OsUPN [P4/nmm]
functional: r2SCAN
largest local moment: 1.44 Bohr magnetons
magnetization: 0.33 T
absolute spin polarisation at the Fermi level: 56 %
ferromagnetic stabilization energy relative to the lowest competing magnetic order: 44 meV per magnetic atom

TiMgO2 [Cm]
functional: r2SCANh
largest local moment: 1.10 Bohr magnetons
magnetization: 0.00 T

CrAs [P6_3/mmc]
functional: r2SCAN
largest local moment: 2.84 Bohr magnetons
magnetization: 0.00 T
absolute spin polarisation at the Fermi level: 0.0 %
ferromagnetic stabilization energy relative to the lowest competing magnetic order: -26 meV per magnetic atom
expt.: CrAs (MnP type, Pnma): ordered moment = 1.7 μB (for Cr, double-helical magnetic order); CrAs (zincblende, F-43m): saturation magnetisation = 0.704 T

CuMnKAs2 [I-4m2]
functional: r2SCAN
largest local moment: 3.49 Bohr magnetons
magnetization: 0.32 T
absolute spin polarisation at the Fermi level: 100 %
ferromagnetic stabilization energy relative to the lowest competing magnetic order: 8 meV per magnetic atom

Cr2ZrB6 [P6/mmm]
functional: r2SCAN
largest local moment: 2.11 Bohr magnetons
magnetization: 0.00 T
absolute spin polarisation at the Fermi level: 0.0 %
ferromagnetic stabilization energy relative to the lowest competing magnetic order: -7 meV per magnetic atom

U9Si2C8 [I4/mmm]
functional: PBE
largest local moment: 1.67 Bohr magnetons
magnetization: 0.06 T
absolute spin polarisation at the Fermi level: 24 %
ferromagnetic stabilization energy relative to the lowest competing magnetic order: -19 meV per magnetic atom

Ruddlesden–Popper TiEuKO4 [P4/nmm]
functional: r2SCAN
largest local moment: 5.97 Bohr magnetons
magnetization: 0.73 T

Ca5B3C3N3 [R3m]
functional: r2SCAN+rVV10
largest local moment: 0.16 Bohr magnetons
magnetization: 0.11 T
absolute spin polarisation at the Fermi level: 85 %
ferromagnetic stabilization energy relative to the lowest competing magnetic order: 34 meV per magnetic atom

CoPt [Pnma]
functional: PBE
largest local moment: 1.96 Bohr magnetons
magnetization: 1.00 T
absolute spin polarisation at the Fermi level: 69 %
ferromagnetic stabilization energy relative to the lowest competing magnetic order: 156 meV per magnetic atom
expt.: CoPt (P4/mmm): ordered moment = 1.7 μB (powder, for Co, neutron diffraction), saturation magnetisation = 1 T (0 K, bulk)

Ni2Ba2O5 [Amm2]
functional: r2SCAN+U
largest local moment: 0.72 Bohr magnetons
magnetization: 0.00 T
ferromagnetic stabilization energy relative to the lowest competing magnetic order: -46 meV per magnetic atom

Fe4I2Cl13 [P-1]
functional: r2SCAN+rVV10
largest local moment: 3.95 Bohr magnetons
magnetization: 0.00 T
absolute spin polarisation at the Fermi level: 0.0 %
ferromagnetic stabilization energy relative to the lowest competing magnetic order: -3 meV per magnetic atom

MnBaAsF [P4/nmm]
functional: r2SCAN+rVV10
largest local moment: 3.99 Bohr magnetons
magnetization: 0.00 T
ferromagnetic stabilization energy relative to the lowest competing magnetic order: -437 meV per magnetic atom
expt.: ordered moment = 3.65 μB (tetragonal ZrCuSiAs-type, for Mn, 4 K, neutron powder diffraction)

CuLuB5O10 [Ibam]
functional: r2SCAN
remark: the magnetic order is undecided
largest local moment: 0.71 Bohr magnetons
magnetization: 0.07 T
ferromagnetic stabilization energy relative to the lowest competing magnetic order: 0.0 meV per magnetic atom

CrGaF6 [R-3]
functional: r2SCAN
largest local moment: 2.40 Bohr magnetons
magnetization: 0.38 T
ferromagnetic stabilization energy relative to the lowest competing magnetic order: 1 meV per magnetic atom

CoI2O6 [P2_1]
functional: r2SCAN
largest local moment: 2.56 Bohr magnetons
magnetization: 0.26 T
ferromagnetic stabilization energy relative to the lowest competing magnetic order: 1 meV per magnetic atom

Sr5Fe6O18 [R3m]
functional: r2SCAN
remark: the magnetic order is undecided
largest local moment: 3.54 Bohr magnetons
magnetization: 0.54 T
ferromagnetic stabilization energy relative to the lowest competing magnetic order: -18 meV per magnetic atom

MgHfFe4 [F-43m]
functional: r2SCAN
largest local moment: 2.49 Bohr magnetons
magnetization: 1.11 T
absolute spin polarisation at the Fermi level: 68 %
ferromagnetic stabilization energy relative to the lowest competing magnetic order: 44 meV per magnetic atom

LuPaRh2 [Fm-3m]
functional: r2SCAN
largest local moment: 0.12 Bohr magnetons
magnetization: 0.03 T
absolute spin polarisation at the Fermi level: 12 %

Co4KSe4 [I4/mmm]
functional: r2SCAN
largest local moment: 2.12 Bohr magnetons
magnetization: 0.00 T
absolute spin polarisation at the Fermi level: 0.0 %
ferromagnetic stabilization energy relative to the lowest competing magnetic order: -6 meV per magnetic atom

SrCoGe2O6 [R3]
functional: r2SCAN+U
remark: the magnetic order is undecided
largest local moment: 2.55 Bohr magnetons
magnetization: 0.27 T
ferromagnetic stabilization energy relative to the lowest competing magnetic order: 0.0 meV per magnetic atom

CoFeGd2I [P6_3/mmc]
functional: r2SCAN
largest local moment: 7.32 Bohr magnetons
magnetization: 1.13 T
absolute spin polarisation at the Fermi level: 34 %
ferromagnetic stabilization energy relative to the lowest competing magnetic order: -114 meV per magnetic atom

VMoC2 [P63/mmc]
functional: r2SCAN
largest local moment: 0.77 Bohr magnetons
magnetization: 0.30 T
absolute spin polarisation at the Fermi level: 90 %
ferromagnetic stabilization energy relative to the lowest competing magnetic order: 16.2 meV per magnetic atom

Cr2CeSi2C [P4/mmm]
functional: r2SCAN
largest local moment: 1.48 Bohr magnetons
magnetization: 0.50 T
absolute spin polarisation at the Fermi level: 9 %
ferromagnetic stabilization energy relative to the lowest competing magnetic order: 5 meV per magnetic atom

Tc2MnCaO6 [R3]
functional: HSE06
largest local moment: 4.21 Bohr magnetons
magnetization: 0.51 T
ferromagnetic stabilization energy relative to the lowest competing magnetic order: -152 meV per magnetic atom

CrCsCl3 [P3_121]
functional: r2SCAN+U
largest local moment: 3.49 Bohr magnetons
magnetization: 0.35 T
ferromagnetic stabilization energy relative to the lowest competing magnetic order: 54 meV per magnetic atom
expt.: CrCsCl3 (phase not stated): ordered moment = 3.2 μB (for Cr, neutron diffraction)

ZnRh2Co [P4/mmm]
functional: r2SCAN
largest local moment: 2.45 Bohr magnetons
magnetization: 0.85 T
absolute spin polarisation at the Fermi level: 75 %
ferromagnetic stabilization energy relative to the lowest competing magnetic order: 21 meV per magnetic atom

MnScP [P6_3mc]
functional: r2SCAN
largest local moment: 3.26 Bohr magnetons
magnetization: 0.74 T
absolute spin polarisation at the Fermi level: 90 %
ferromagnetic stabilization energy relative to the lowest competing magnetic order: 20 meV per magnetic atom

RuPdF7 [P-1]
functional: r2SCAN+rVV10
largest local moment: 1.46 Bohr magnetons
magnetization: 0.00 T
ferromagnetic stabilization energy relative to the lowest competing magnetic order: -103 meV per magnetic atom

FeNiNa2O4 [P2/c]
functional: r2SCAN+U
largest local moment: 3.96 Bohr magnetons
magnetization: 0.00 T
ferromagnetic stabilization energy relative to the lowest competing magnetic order: -24 meV per magnetic atom

EuNiO3 [Pnma]
functional: PBE
largest local moment: 6.08 Bohr magnetons
magnetization: 1.18 T
absolute spin polarisation at the Fermi level: 82 %

Mn6Pt9Cu2Ga2 [P4mm]
functional: r2SCAN
largest local moment: 4.05 Bohr magnetons
magnetization: 0.00 T
absolute spin polarisation at the Fermi level: 0.0 %
ferromagnetic stabilization energy relative to the lowest competing magnetic order: -173 meV per magnetic atom

TcVCl6 [C2]
functional: HSE06+D3
largest local moment: 2.08 Bohr magnetons
magnetization: 0.00 T